First-principles data

MnPS3 (manganese phosphorus trisulfide) (space group C2/m, no. 12) by rev-vdW-DF2 -> lattice parameter a 5.993 Å, b-axis length 10.39 Å, length of lattice vector c 6.696 Å; vs experiment: a = 6.077, b = 10.55, c = 6.805 Å (monoclinic layered, powder XRD, on the paper's own axes)
tungsten molybdenum vanadium sulfide (WMo2VS8) (space group Pmm2, no. 25) by r²SCAN+D3(BJ) -> lattice parameter a 3.170 Å, b-axis length 12.14 Å, length of lattice vector c 5.499 Å